First-principles data

Compound, Space group, System, Method, Remark, Result, expt.
MgTe, Fm-3m, -, PBEsol, -, volume per atom 25.7 A^3/atom, MgTe (P63mc): volume 33.00 Å³/atom (diffraction)
AlAg(100) slab, C2/m, 4.1 Å film, r2SCAN+D3(BJ)+SOC, -, vacuum work function 4.32 eV, -
NaHf2N3, P-3m1, -, HSE06, -, theoretical maximum bandgap in the neighbourhood of the Fermi energy 2.970 eV; theoretical E_LUMO − E_HOMO 2.970 eV, -
SnIn2Ag8, C2/m, -, LDA, -, electronic density of states near the Fermi level (within about 0.4 eV) 0.285 states/eV per atom, -
SnTiS4, P3m1, "neutral Vac(Ti) defect (site 2 of 2), 36-atom cell, from the pure elements", rev-vdW-DF2, -, defect formation enthalpy ΔHf 4.98 eV, -
Ni5Pd3Ge4, Pm, "neutral Vac(Ni) defect (next to 5 Ge, 4 Ni and 4 Pd), 24-atom cell, from the pure elements", MACE-MPA-0 (machine-learned potential), -, defect formation enthalpy ΔHf 0.68 eV, -
GaNiZr, P-62m, -, HISS, -, electronic density of states near the Fermi level (within about 0.4 eV) 0.283 states/eV per atom, -
Au2CoLa5(010) slab, Pbam, 18.6 Å film, HSE06, doubtful: it includes the strain energy of another functional's geometry, specific surface energy 0.76 J/m2, -
In3Zr5(110) slab, Fmmm, 10.2 Å film, r²SCAN, -, vacuum work function 4.15 eV, -
Li3ClI2, Imm2, "Se substituting for I, 1 in 10", HSE06, -, unit-cell parameter a 4.177 Å; lattice parameter b 12.96 Å; c lattice constant 6.153 Å; ⟨d⟩ from the doped site to its 4 NNs 2.606 Å; relative change in volume per atom -1.925 %, -
BaSbAsO6, P312, "neutral H(i) defect, 27-atom cell", DSH, -, theoretical E_LUMO − E_HOMO 3.277 eV; net μ_spin per cell 1 μ_B; highest spin moment of any atom 0.258 μ_B, -
HgCs2F4(001) slab, I4/mmm, 7.1 Å film, PBEsol, -, IP 4.88 eV, -
Hf3Zr3GaBi2, P-62m, "(10-10) surface, 19.7 Å film", r²SCAN, -, average distance from each atom to its closest neighbor 2.843 Å; distance between the top and bottom atomic planes of the slab 17.93 Å; closest atom–atom distance 2.672 Å, -
BiGa2Au9, P6/mmm, "Cd(Ga) defect, 1 in 6", r2SCAN+D3(BJ)-ATM, doubtful, substitution energy 0.39 eV, -
Al2MgO4, I41/amd, "Cr(Al) defect, 1 in 8", N12, -, net μ_spin per cell 3 μ_B; highest spin moment of any atom 2.755 μ_B, -
MnAl4, I4/m, "(110) surface, 13.2 Å film", WC, doubtful: it includes the strain energy of another functional's geometry, specific surface energy 1.55 J/m2, -